{"formula": "triclinic V2MgO2F6", "sg": "No. 1", "xc": "r2SCAN+U", "net magnetic moment [μB per atom]": 0.18}
{"formula": "Sc5CAs2", "sg": "Pbam", "xc": "r2SCAN meta-GGA", "net magnetic moment [μB per atom]": 0.00}
{"formula": "Tl3Bi2NpS6", "sg": "C2/m", "xc": "r2SCAN+rVV10", "net magnetic moment [μB per atom]": 0.00}
{"formula": "tetragonal Rh2La2AsPO2", "sg": "No. 99", "xc": "r2SCAN meta-GGA", "net magnetic moment [μB per atom]": 0.07}
{"formula": "tetragonal PaK2Br2Cl4", "sg": "No. 139", "xc": "r2SCAN+rVV10", "net magnetic moment [μB per atom]": 0.11}
{"formula": "monoclinic CrAgSrF6", "sg": "No. 14", "xc": "r2SCAN+U", "net magnetic moment [μB per atom]": 0.33}
{"formula": "monoclinic Sn2Fe2Th2C", "sg": "No. 12", "xc": "r2SCAN meta-GGA", "net magnetic moment [μB per atom]": 0.00}
{"formula": "monoclinic Rh8CoFe2", "sg": "No. 12", "xc": "r2SCAN meta-GGA", "net magnetic moment [μB per atom]": 0.00}
{"formula": "tetragonal Pd3Co", "sg": "No. 123", "xc": "r2SCAN meta-GGA", "net magnetic moment [μB per atom]": 0.75, "observed": "Pd3Co (alloy, Fm-3m): saturation moment per atom 0.85 μB (magnetic induction)"}
{"formula": "monoclinic CeSbBr6", "sg": "No. 12", "xc": "r2SCAN+rVV10", "net magnetic moment [μB per atom]": 0.12}
{"formula": "triclinic PtKS2O9", "sg": "No. 2", "xc": "r2SCAN meta-GGA", "net magnetic moment [μB per atom]": 0.03}
{"formula": "Cu5O2(PO4)2", "sg": "P-1", "xc": "r2SCAN meta-GGA", "net magnetic moment [μB per atom]": 0.00}